Simulation summary

According to r²SCAN, the (105) surface of BaPt2Be2 (I4/mmm) has an E_vac − EF of 2.65 eV.
At the r²SCAN level, KPrCdS3 (R3m, No. 160) (remark: 4f moments left out) shows a magnetic moment per atom of 0.00 μB/atom.
According to r²SCAN, SmAgBi2 (P4/nmm, No. 129) has a logarithmic moment ω_log of the Eliashberg spectral function at the r2SCAN level of 8.0 meV, a r2SCAN London penetration depth λL in the clean limit of 48 nm, a ξ0 (clean limit, r2SCAN) of 8447 nm and a λ⟨ω²⟩ (r2SCAN) of 36 meV².
At the r²SCAN level, Zr2CuSb3 (P-4m2, No. 115) shows a volume of 22.2 Å³/atom. Experimentally, it has a volume of 22.51 Å³/atom (diffraction).